Simulation summary

Task: estimate the PET-OMAD, quasi-harmonic to first order (on a structure that the potential relaxed and DFT didn't) result for NbIrGe [F-43m].
Answer: average linear thermal expansion coefficient at room temperature (machine-learning potential) 7.4 ×10⁻⁶ K⁻¹, mean α_L (ML potential, 300–1000 K) 7.8 ×10⁻⁶ K⁻¹, thermodynamic Grüneisen parameter at room temperature computed with a machine-learned interatomic potential 1.86, axial thermal expansivity along a at room temperature using a machine-learned force field 7.4 ×10⁻⁶ K⁻¹, b-axis CTE at room temperature (ML potential) 7.4 ×10⁻⁶ K⁻¹ and linear thermal expansion coefficient α_c at room temperature calculated with a machine learning interatomic potential 7.4 ×10⁻⁶ K⁻¹

Task: estimate the r²SCAN+rVV10 result for Ga2Al2SbAs3 [Fmm2].
Answer: formation energy -0.42 eV per atom

Q: What does a learned potential, harmonic, on a structure that the potential relaxed and DFT didn't give for Ta(TeO3)2Cl [P-1]?
A: The lowest zone-center optical phonon frequency (MLIP, imaginary shown as negative) is 31 cm^-1, the ω_max(Γ) (MLIP, no LO-TO splitting) is 1024 cm^-1, the MLIP-predicted frequency of the softest cell-doubling mode (negative for an unstable mode) is -63 cm^-1, the largest imaginary phonon frequency from a machine-learning potential (given as negative, 0 if none) is -63 cm^-1 and the maximum phonon frequency (machine-learning potential) is 1030 cm^-1.

Task: estimate the HSE06 result for K2TaSbO6 [P23].
Answer: calculated smallest valence-to-conduction band separation at the same k-point 4.96 eV

Task: estimate the HSE06 result for BaHfN2 [P4/nmm].
Answer: calculated smallest valence-to-conduction band separation at the same k-point 2.32 eV
Measurements on it find a smallest direct gap of 2.18 eV (298 K, diffuse reflectance).

Task: estimate the r²SCAN result for Gd2Co3B6 [Cmmm].
Answer: volume 10.6 Å^3/atom

Task: estimate the anisotropic Eliashberg theory in PBEsol result for NaCl-type scandium monosulfide.
Answer: anisotropic Eliashberg T_c 6.7 K
Experiment gives it a superconducting temperature of 4.8 K (by specific heat, on a polycrystal).

Q: What does r²SCAN give for BeP2N4 [I-4] (temperature: 300, doping: 19)?
A: The N_v*K* (p-type, 10¹⁹ cm⁻³, 300 K) is 6.0, the peak thermoelectric power factor (PF) for holes at room temperature with a constant relaxation time of 10 fs is 32.6 μW/(cm K²), the peak thermoelectric power factor (PF) for holes along the most favourable axis at room temperature with a constant relaxation time of 10 fs is 40.2 μW/(cm K²) and the peak σS² along the most favourable axis relative to σS² along the least favourable axis at equal p-type doping (300 K) is 2.3.